Calculated properties

Calculations on a neutral oxygen vacancy (V_O) in manganese(II) oxide (space group R-3m) (28-atom cell) with LAK yield a calculated width of the largest electronic gap close to E_F of 1.521 eV and a calculated gap between the highest occupied and lowest unoccupied levels of 1.521 eV. As measured, undoped MnO (Fm-3m) has a band gap of 3.6 eV.
Calculations on a neutral magnesium vacancy (V_Mg) in h-magnesium oxide (32-atom cell) with DFT (PBE) yield a calculated width of the largest electronic gap close to E_F of 3.426 eV and a calculated gap between the highest occupied and lowest unoccupied levels of 0.000 eV. In experiments on undoped MgO (Fm-3m), the band gap is 7.8 eV (direct).